formula & symmetry & method & result & experimental value \\
\hline
Zn$_{7}$P$_{10}$ & Fdd2 & HSE06 & calculated lowest direct bandgap 2.31 eV & - \\
ordered Mg$_{0.25}$Zn$_{0.75}$O & Cm & r²SCANh & calculated lowest direct bandgap 2.74 eV; crystallographic density D$_{x}$ 5.03 g/cc; decomposition energy (negative if stable) 26 meV/atom & Mg0.25Zn0.75O (alloy, P63mc): band gap = 3.83 eV (film, optical absorption) \\